Crystal, Space group, Case, Method, Volume per atom [A^3/atom], experiment
tetragonal Cs₃AuBr₂, I4/mmm, -, DFT-PBEsol, 45.9, -
MoWB, Cmcm, -, optB86b-vdW, 12.2, -
tetragonal NbZnPt₂, P4/mmm, -, MS-B86bl, 15.3, -
trigonal GaSiO₃, P3̄1m, -, MS-PBEl, 11.8, -
monoclinic YScAg₄, C2/m, (010) in-plane biaxial strain of +0.5%, SevenNet-0 (machine-learned potential), 20.6, -
tetragonal Al₄C₂SSe, I4̄, -, TM, 15.6, -
orthorhombic CdZn₄Se₄Te, Imm2, at p = 1.5 GPa, r²SCAN+rVV10, 24.1, -
rhombohedral Sr₂Au₃Ge, R3̄m, (0001) in-plane biaxial strain of -1.5%, DFT-PBEsol, 21.6, -
tetragonal CO₂, I4̄m2, -, r²SCAN+D3(BJ), 7.9, "CO2 (Pa-3): volume = 14.82 Å³/atom (150 K, diffraction)"
Rb2PbCl6, Fm-3m, -, DFT-PBEsol, 29.4, volume = 29.43 Å³/atom (diffraction)
SiW, P4/nmm, -, DFT (LDA), 13.7, -
monoclinic Cu₂SiTe₃, Cm, -, SevenNet-0 (machine-learned potential), 26.5, -
Mg2CoCu3, R-3m, -, optB86b-vdW, 13.8, -
InHfZn, I4mm, -, OFR2, 18.9, -
orthorhombic Ti₄Ta₄SiGe₃, Amm2, (100) in-plane biaxial strain of -1.2%, DFT-PBEsol, 16.3, -
tetragonal RuGe₂, I4/mcm, -, DFT-HSE06, 15.3, -
trigonal WTaNb₂C₂, P3m1, -, DFT-PBEsol, 13.4, -
tetragonal RbNaGa₂Si₂, P4mm, -, DFT-PBEsol, 24.6, -
orthorhombic Ba₃SrSSe₃, Pmmm, -, rMS-RPBEl, 35.4, -
rhombohedral Ce₂TiAlO₆, R3̄, -, MACE-MPA-0 (machine-learned potential), 11.5, -
cubic V, Pm3̄n, -, vdW-DF3-opt2, 13.4, "V (Im-3m): volume = 13.85 Å³/atom (300 K, diffraction)"
cubic Na₃SbS₄, -, -, DFT-HSE06, 23.3, Na3SbS4 (P-421c): volume = 23.39 Å³/atom (diffraction)
tetragonal ordered Mg₀.₇₅Cd₀.₂₅Te, P4̄m2, -, SG4, 33.5, -
monoclinic NaLiSrBr₄, Cm, -, DFT-HSE06, 32.5, -
rhombohedral ordered In₀.₅Al₀.₅N, R3m, -, DFT-PBEsol, 12.9, -
Ta3S2, I4/mmm, -, rVV10, 18.1, Ta3S2 (Aem2): volume = 18.05 Å³/atom (diffraction)
monoclinic Ga₄AlP₂Sb₃, Cm, -, DFT-HSE06, 25.2, -
rhombohedral Cd₂Hg₂ZnS₅, R3m, -, PET-OMat-S (machine-learned potential), 25.3, -
tetragonal Cs₂SeCl₄Br₂, I4/mmm, (001) in-plane biaxial strain of -1.5%, DFT-r2SCAN, 32.3, -
YLuV2Se8, I-4, -, DFT (LDA), 23.1, -
Y6Zn4AlGa, C2/m, -, BEEF-vdW, 23.1, -
HgSnS2, R-3m, -, vdW-DF-C09, 22.3, -